Calculated properties

Q: What does LDA give for Al₉CuAg₂ in P4/mmm?
A: The computed band gap is 0.00 eV.

Task: estimate the LDA result for MoTaS₂Se₂ in P3m1 (-3% biaxial strain in the (0001) plane).
Answer: computed band gap 0.00 eV

Task: estimate the r2SCAN result for Mn2AgAl in P4/mmm (spins alternating (110) planes).
Answer: computed band gap 0.00 eV

Q: What does HSEsol give for β-HgS?
A: The computed band gap is 0.29 eV.
Experiment gives HgS (F-43m) an optical gap of 0.54 eV (film, absorption edge from transmission and reflection).

Q: What does PW91 give for AlPtW₃Nb₃ in R3?
A: The computed band gap is 0.00 eV.

Q: What does PBE give for ordered Mg₀.₇₅Zn₀.₂₅O in P4/mmm (-1.5% uniaxial strain along [001])?
A: The computed band gap is 2.99 eV.

Q: What does HSE06@PBE give for Zr3GeO8 in Pmmm (+3% uniaxial strain along [010])?
A: The computed band gap is 2.99 eV.

Q: What does HSE06 give for CuAuCs₂O₂ in C2/m?
A: The computed band gap is 2.19 eV.

Q: What does HSE06 give for NbScBa₂O₆ in P4/mmm?
A: The computed band gap is 1.76 eV.

Task: estimate the vdW-DF2 result for NiPb₂N₂ in I4/mmm.
Answer: computed band gap 0.00 eV

Task: estimate the r2SCAN+D3(BJ) result for GaBiSb₂Te₆ in R3m (on the lattice of BiInSb2Te6).
Answer: computed band gap 0.00 eV

Task: estimate the PBEsol result for Sn3C2Ge in I-4m2 (-1% uniaxial strain along [110]).
Answer: computed band gap 0.00 eV